Computed values

GGA-PBEsol gives Ni<sub>2</sub>AgSn (#225) a density of states within about 0.2 eV of the Fermi level of 0.551 states/eV per atom and a mean Fermi velocity of 6.293 10⁵ m/s.
r²SCAN gives Sn<sub>2</sub>Ge<sub>5</sub>Si (#160) (remark: doubtful) a density of states within about 0.2 eV of the Fermi level of 0.030 states/eV per atom.
r²SCAN gives ZrNb<sub>4</sub>N<sub>5</sub> (#139) a density of states within about 0.2 eV of the Fermi level of 0.374 states/eV per atom.
GGA-PBE predicts that CoAl<sub>2</sub> (#164) has a density of states within about 0.2 eV of the Fermi level of 0.585 states/eV per atom, a spin polarisation near the Fermi level of -9.75 % and a largest spin moment on one atom of 0.644 μB.
GGA-PBEsol predicts that Sr<sub>3</sub>Al<sub>2</sub>Sn<sub>2</sub> (#71) (+4.5% biaxial strain in the (001) plane) has a density of states within about 0.2 eV of the Fermi level of 0.329 states/eV per atom, an energy relative to the unstrained cell of 29.75 meV/atom and a mean in-plane stress, positive in tension of 3.148 GPa.
r2SCAN+rVV10 gives CoNi<sub>2</sub>Si<sub>6</sub> (#164) a density of states within about 0.2 eV of the Fermi level of 0.140 states/eV per atom.
rSCAN gives CoPd<sub>3</sub> (#123) (on the lattice of CoNi3) a density of states within about 0.2 eV of the Fermi level of 0.805 states/eV per atom, a mean Fermi velocity of 3.690 10⁵ m/s, a spin polarisation near the Fermi level of -43.02 % and a largest spin moment on one atom of 1.991 μB. Measurements on unstrained CoPd3 (phase not stated) find an ordered moment of 1.92 μB (for Co, neutron diffraction).
GGA-PBE predicts that Ca<sub>2</sub>Cd<sub>6</sub>SiGe (#99) (-2.4% uniaxial strain along [001]) has a density of states within about 0.2 eV of the Fermi level of 0.326 states/eV per atom.
WC predicts that MgNi<sub>2</sub>Ga (#225) has a density of states within about 0.2 eV of the Fermi level of 0.597 states/eV per atom and a mean Fermi velocity of 5.439 10⁵ m/s.
r²SCAN gives fluorite-type CoSi<sub>2</sub> (#225) (at 10 GPa) a density of states within about 0.2 eV of the Fermi level of 0.305 states/eV per atom, a mean Fermi velocity of 8.130 10⁵ m/s and a melting point of 2034 K. In the lab, CoSi2 (Fm-3m) at ambient pressure shows a melting point of 1593 K.
GGA-PBEsol gives PtNiGa<sub>2</sub> (#123) (+2.4% biaxial strain in the (001) plane, other dimensions held) a density of states within about 0.2 eV of the Fermi level of 0.475 states/eV per atom and a mean in-plane stress, positive in tension of 7.292 GPa.
RPBE gives SrNi2As2 (I4/mmm) (+2% biaxial strain in the (001) plane) a density of states within about 0.2 eV of the Fermi level of 0.647 states/eV per atom, an energy relative to the unstrained cell of 4.777 meV/atom and a mean in-plane stress, positive in tension of 1.940 GPa.
GGA-PBE gives MoCrC<sub>2</sub>Te<sub>2</sub> (#10) a density of states within about 0.2 eV of the Fermi level of 0.444 states/eV per atom.
RPBE gives cubic Laves phase SrAl<sub>2</sub> a density of states within about 0.2 eV of the Fermi level of 0.511 states/eV per atom.
GGA-PBEsol gives MgCo<sub>2</sub>O<sub>3</sub> (#156) (at 16 GPa) (remark: doubtful) a density of states within about 0.2 eV of the Fermi level of 0.620 states/eV per atom and a spin polarisation near the Fermi level of -24.01 %.
SCAN gives CaCu5-type LaCo<sub>5</sub> a density of states within about 0.2 eV of the Fermi level of 1.232 states/eV per atom, a spin polarisation near the Fermi level of -77.05 % and a largest spin moment on one atom of 1.692 μB. In the lab, it shows an ordered moment of 1.76 μB (for Co, 293 K, time-of-flight neutron powder diffraction).
r²SCAN predicts that TaNb<sub>3</sub>N<sub>4</sub> (#6) (+0.5% uniaxial strain along [010]) has a density of states within about 0.2 eV of the Fermi level of 0.268 states/eV per atom.
PBEsol+SOC gives ferrite (Fe) a density of states within about 0.2 eV of the Fermi level of 0.951 states/eV per atom, a mean Fermi velocity of 3.835 10⁵ m/s and a largest spin moment on one atom of 2.215 μB. Experimentally, it has an ordered moment of 2.2 μB (bcc, for Fe, 0 K, neutron diffraction).
GGA-PBE predicts that TiPdSi<sub>2</sub> (#31) (+2% uniaxial strain along [100]) has a density of states within about 0.2 eV of the Fermi level of 0.447 states/eV per atom, an energy relative to the unstrained cell of 2.230 meV/atom and a uniaxial stress, positive in tension of 2.412 GPa.
GGA-PBE predicts that P<sub>5</sub>I<sub>2</sub> (#166) has a density of states within about 0.2 eV of the Fermi level of 0.334 states/eV per atom.
r²SCAN gives HfSi (Cmmm) a density of states within about 0.2 eV of the Fermi level of 0.438 states/eV per atom.
LDA gives RuMoN<sub>2</sub> (#123) a density of states within about 0.2 eV of the Fermi level of 0.836 states/eV per atom and a mean Fermi velocity of 3.447 10⁵ m/s.
vdW-DF-C09 gives B2 MgAg (-0.75% biaxial strain in the (111) plane) a density of states within about 0.2 eV of the Fermi level of 0.281 states/eV per atom, a mean Fermi velocity of 13.05 10⁵ m/s, an energy relative to the unstrained cell of 1.342 meV/atom and a mean in-plane stress, positive in tension of -1.583 GPa.
r²SCAN gives β-Sn (#141) a density of states within about 0.2 eV of the Fermi level of 0.440 states/eV per atom and a mean Fermi velocity of 13.45 10⁵ m/s.
r²SCAN predicts that Hf2Ti2CN3 (R-3m) has a density of states within about 0.2 eV of the Fermi level of 0.305 states/eV per atom.
rSCAN predicts that C15 CaPt2 (Fd-3m) has a density of states within about 0.2 eV of the Fermi level of 0.640 states/eV per atom.
GGA-PBEsol gives Co<sub>4</sub>C<sub>2</sub>AsCl (#187) a density of states within about 0.2 eV of the Fermi level of 0.468 states/eV per atom.
r2SCAN+SOC predicts that Cu<sub>6</sub>Ir<sub>3</sub>Pt (#187) (at 4 GPa) has a density of states within about 0.2 eV of the Fermi level of 0.821 states/eV per atom.
GGA-PBE gives TiPtSi<sub>4</sub> (#22) (at 20 GPa) a density of states within about 0.2 eV of the Fermi level of 0.545 states/eV per atom.
GGA-PBE predicts that Si<sub>5</sub>C<sub>2</sub>Ge<sub>3</sub> (#119) (+3% biaxial strain in the (001) plane, other dimensions held) has a density of states within about 0.2 eV of the Fermi level of 0.090 states/eV per atom, an energy relative to the unstrained cell of 19.83 meV/atom and a mean in-plane stress, positive in tension of 6.185 GPa.
GGA-PBE gives CoNbSe<sub>4</sub> (#187) a density of states within about 0.2 eV of the Fermi level of 0.801 states/eV per atom.
revPBE gives Fe2MnNiB2 (Fmm2) a density of states within about 0.2 eV of the Fermi level of 0.597 states/eV per atom, a spin polarisation near the Fermi level of 7.85 % and a largest spin moment on one atom of 2.329 μB.